Calculated properties

When C15 HfV2 is calculated with DFT-PBE, the spin moment of V is 0.00 μB.

When CdCl2-type Cl2Ni (R-3m) is calculated with DFT-PBE, the lattice constant a is 3.494 Å and the lattice constant c is 20.014 Å. In experiments on it, a = 3.483 Å (CdCl2 type).

When D03 AlFe3 is calculated with PBE0, the net magnetic moment is 2.23 μB/atom. When AlFe3 (Fm-3m) is measured, the saturation moment per atom is 1.3 μB.

When YAlO3 (Pnma) is calculated with DFT-r2SCAN, the formation energy is -3.64 eV/atom. Experimentally, YAlO3 (Pnma) has a formation enthalpy of -1813.4 kJ/mol (perovskite, 298 K).

When Tl2BiP2S7 (C2/c) is calculated with DFT-PBE, the formation energy is -0.39 eV/atom.

When B33 PdZr is calculated with DFT-r2SCAN, the formation energy is -0.68 eV/atom. In the lab, PdZr (Cm) shows a formation enthalpy of -122.6 kJ/mol (high-temperature mixing calorimetry at 1400 K).

We ran DFT-HSE06 on rock salt CTi and found that its lattice constant a is 4.303 Å. When CTi (Fm-3m) is measured, a = 4.328 Å (B1 (NaCl), MC_x).

We ran DFT-r2SCAN on AlB2-type ScB2 (P6/mmm) and found that its cohesive energy is 6.37 eV per atom.